Calculated properties

| Formula | Space group | System | Theory | Remark | Result | expt. |
|---|---|---|---|---|---|---|
| ZrTi2H3 | Pm | Ti-site Mo (site 2 of 2), sublattice concentration 1/8 | SevenNet-l3i5 (machine-learned potential) | - | substitution energy E_sub 1.26 eV | - |
| BaSrTiSnO6 | Pmmm | - | PBEsol | - | ρ_calc 6.249 g/cc; average distance from each atom to its closest neighbor 2.145 Å; lattice parameter a 4.026 Å; b lattice parameter 5.661 Å; lattice parameter c 5.684 Å; mean separation ⟨d⟩ between barium and its 12 closest neighbors 2.856 Å | - |
| Al4GeO8 | C2/m | (001) surface, 7.6 Å film | AM05 | doubtful: it includes the strain energy of another functional's geometry | γ_surf 1.70 J/m² | - |
| Rb8SeS3 | Pm-3m | - | PBE | - | G_H 7.28 GPa; isotropic Young's modulus in the Voigt–Reuss–Hill (VRH) scheme 18.83 GPa; largest normal-mode wavenumber at the simulation cell's Brillouin-zone center 160.4 cm⁻¹; energy relative to the composition-weighted average of Rb2Se and Rb2S in their Fm-3m forms 2.123 meV atom⁻¹; Poisson's ratio ν_H in the Hill approximation 0.293; polycrystalline P-wave velocity 2.933 km s⁻¹ | - |
| Co2NiSi6 | P-3m1 | Ni-site Al, sublattice concentration 1/4 | PBE | doubtful: it includes the strain energy of another functional's geometry | substitution energy E_sub 2.75 eV | - |
| HfNbCN | P3m1 | - | PBEsol | - | formation energy per atom -1.21 eV per atom | - |
| face-centered cubic Zr | - | (001) face, 6.8 Å thick | PET-MAD-S 1.6 (machine-learned potential) | - | γ_surf 1.62 J/m² | Zr (α (hcp), P63/mmc): mean surface energy = 1.9 J/m² |
| TaTeF2 | P4/mmm | neutral Ta monovacancy, 32-site supercell, all Δμ = 0 relative to the elemental phases | PBEsol | - | formation enthalpy -0.83 eV | - |
| Al3As2Sb | P3m1 | (11-20) face, 8.3 Å thick | PBE | - | calculated direct band gap 1.247 eV | - |
| L10 NiFe | - | (101) face, 16.5 Å thick | MACE-MPA-0 (machine-learned potential) | - | γ_surf 2.27 J/m² | - |
| ordered Hf0.5Zr0.5O2 | Pmmn | (010) face, 5.4 Å thick | HSE06@PBE | - | calculated direct band gap 4.310 eV | - |
| BaSrTi2O6 | I4mm | - | PBE0 | - | calculated largest gap near E_F 4.113 eV; calculated HOMO-LUMO gap 4.113 eV | Ba0.5Sr0.5TiO3 (alloy, Pm-3m): optical gap = 3.05 eV (film, spin-coated at 5500 rpm on Si(100), annealed 850 C, reflectance Tauc plot) |
| B2 ScAl | - | - | PBE | - | near-Fermi-level density of states (DOS, window half-width ≈ 0.4 eV) 0.482 states/eV per atom | - |
| Pb2AlGa3O8 | P1 | - | SevenNet-l3i5 (machine-learned potential) | - | G_H 30.78 GPa; isotropic Young's modulus in the Voigt–Reuss–Hill (VRH) scheme 78.39 GPa; largest normal-mode wavenumber at the simulation cell's Brillouin-zone center 784.8 cm⁻¹; energy relative to the composition-weighted average of PbGa2O4 and PbAl2O4 in their Ama2 forms 3.761 meV atom⁻¹; Poisson's ratio ν_H in the Hill approximation 0.273; polycrystalline P-wave velocity 4.075 km s⁻¹ | - |
| TiPtGe | I-4m2 | neutral interstitial Ge, +0.8% biaxial strain in the (001) plane of the ordered structure, 24-atom supercell | PBEsol | doubtful | net magnetic moment of the simulation cell (spin only) 2 μ_B; largest local magnetic moment (spin contribution) 0.718 μ_B | - |
| In3Ga2P3As2 | Cm | In-site Pb (site 2 of 3), sublattice concentration 1/9 | PBE | doubtful | substitution energy E_sub 1.24 eV | - |
| ordered PtGe0.5Si0.5 | Pmn21 | - | SevenNet-0 (machine-learned potential) | - | frequency of the lowest Γ-point optical mode (negative values denote imaginary frequencies) 11.84 cm⁻¹ | - |
| 3R-NbS2 | R3m | sheet, 1 layer thick | MACE-MPA-0 (machine-learned potential) | doubtful: it includes the strain energy of another functional's geometry | formation energy per atom -1.02 eV per atom | - |
| RhMnS4 | P21/c | (010) surface, 11.0 Å film | PET-OMat-S (machine-learned potential) | - | γ_surf 0.79 J/m² | - |
| HfZrSi2O8 | I-4m2 | neutral O monovacancy (site 1 of 2), 36-site supercell, all Δμ = 0 relative to the elemental phases | SevenNet-l3i5+D3(BJ) (machine-learned potential) | - | formation enthalpy 5.63 eV | - |
| α-Al2O3 | R-3c | (0001) face, 8.7 Å thick | rigid-ion Morse (force field) | - | γ_surf 2.74 J/m² | Al2O3 (R-3c): mean surface energy = 1 J/m² (from equilibrium with liquid nickel, sessile drop) |
| Pd2Ni3 | C2/m | (100) face, 7.3 Å thick | PBEsol | - | average distance from each atom to its closest neighbor 2.479 Å; slab thickness between the outermost nuclei 6.333 Å; shortest interatomic contact 2.458 Å | - |
| TiRuTe | F-43m | (110) surface, 10.7 Å film | HSE06 | - | ionisation energy 4.38 eV | - |
| tetragonal CuZr2 | - | (001) face, 22.1 Å thick | WC | - | near-Fermi-level density of states (DOS, window half-width ≈ 0.2 eV) 1.125 states/eV per atom | - |
| Cd5HgTe6 | P3m1 | neutral Te monovacancy (site 1 of 6), 36-site supercell | HSE06@PBE | - | calculated largest gap near E_F 1.674 eV; calculated HOMO-LUMO gap 1.674 eV | - |
| Te-I | - | (0001) face, 21.9 Å thick | r2SCAN | doubtful: it includes the strain energy of another functional's geometry | γ_surf 0.48 J/m² | - |
| ordered Sb2Te1.25S1.75 | Pm | - | LDA | - | electron effective mass 0.27 m₀ | - |
| millerite (NiS) | R3m | - | PBEsol | - | average volume per atom 13.2 Å³ per atom | volume = 14.02 Å³/atom (diffraction) |
| orthorhombic WTe2 | - | - | r2SCAN+rVV10 | - | near-Fermi-level density of states (DOS, window half-width ≈ 0.4 eV) 0.250 states/eV per atom | - |
| CoNiGeSi | Pmc21 | (010) face, 11.8 Å thick | PBEsol | doubtful: it includes the strain energy of another functional's geometry | γ_surf 2.17 J/m² | - |
| Al2CS | R-3m | (11-20) face, 6.4 Å thick | PET-MAD-S 1.6 (machine-learned potential) | - | γ_surf 1.61 J/m² | - |
| Ti2TaNbRu8Al4 | I4/mmm | - | SCAN | doubtful | near-Fermi-level density of states (DOS, window half-width ≈ 0.4 eV) 0.446 states/eV per atom | - |